Calculated properties

| crystal | space group | system | method | calculated E_gap [eV] | measured |
|---|---|---|---|---|---|
| ScCoC2 | Amm2 | - | DFT-HSE06 | 0.00 | - |
| TiSTe | P3m1 | biaxial ε_∥ = +1.2%, (0001) plane | HSE03 | 0.00 | - |
| Ir2AgCuAl6 | P3m1 | - | DFT (LDA) | 0.00 | - |
| HgZn3Te4 | I-42m | - | rVV10 | 0.56 | - |
| NiSiP2 | P-4m2 | P-4m2-type ordering | DFT-r2SCAN | 0.00 | - |
| TbTe | Fm-3m | biaxial ε_∥ = -1%, (110) plane | DFT-PBEsol | 0.00 | - |
| InTe | Pm-3m | at 1.5 GPa | DFT-HSE06 | 0.00 | InTe (I4/mcm) at ambient pressure: band gap = 0.22 eV (polycrystal, optical absorption) |
| Hf10Ga6N | P-31m | - | MS-B86bl | 0.00 | - |
| Ag3CuS2 | I41/a | -1.6% biaxial strain in the (001) plane | DFT-HSE06 | 1.88 | unstrained Ag3CuS2 (tetragonal, I41/amd): band gap = 1.05 eV (298 K, direct, approximate value) |
| Cs3BiO4 | Imm2 | - | AM05 | 2.15 | - |
| Ag2SbAlSe4 | Ama2 | - | WC | 0.00 | - |
| Fe2PdAlC | P4/mmm | - | DFT-r2SCAN | 0.00 | - |
| YGaSn | P6/mmm | on the lattice of PuGaSn | DFT-r2SCAN | 0.00 | - |
| IrCuZnGa | I-4m2 | biaxial ε_∥ = -1.2%, (001) plane | DFT (LDA) | 0.00 | - |
| Ba6ZrO8 | Fm-3m | - | r2SCANh | 3.74 | - |
| Mg5Ir6Al | Immm | - | r2SCAN+rVV10 | 0.00 | - |
| Ga4NAs2Sb | R3m | - | AM05 | 0.00 | - |
| FeCo2Ru5 | Cmmm | on the lattice of FeCo2Ni5 | HISS | 0.00 | - |
| chalcopyrite MgSiP2 | I-42d | -4.5% uniaxial strain along [110] | DFT (LDA) | 1.30 | unstrained MgSiP2 (chalcopyrite, I-42d): band gap = 2.34 eV (UV-vis-NIR transmittance) |
| NaNi2Ga | P63/mmc | - | HISS | 0.00 | - |
| RbCrSe2 | R-3m | up-up-down-down magnetic structure | DFT-HSE06 | 2.04 | - |
| Se2S | P21 | - | MN15-L | 2.04 | - |
| Hf2TaS5Te | P3m1 | - | DFT-HSE06 | 0.00 | - |
| Ru4Rh | I4/m | - | DFT-PBEsol | 0.00 | - |
| BeMgGe2P4 | I-4 | - | DFT-HSE06 | 1.96 | - |
| Sr4Sn3O10 | I4/mmm | biaxial ε_∥ = +2.4%, (100) plane | r2SCAN50 | 6.58 | - |
| IrNiSi4 | R-3m | - | DFT (LDA) | 0.00 | - |
| Pt3S5Se | R3 | - | optB88-vdW | 0.50 | - |
| anti-K2NiF4-type K4OBr2 | - | - | AM05 | 1.11 | - |
| CdCoF5 | Immm | ↑↓↑↓ spin stacking of (110) planes | DFT-HSE06 | 3.98 | - |
| C56H62Ge2 | P-1 | - | rVV10 | 1.32 | - |
| Nb3Ag | Pm-3n | - | DFT-PBEsol | 0.00 | Nb3Ag (phase not stated): band gap = 0 eV (a metal, no gap) |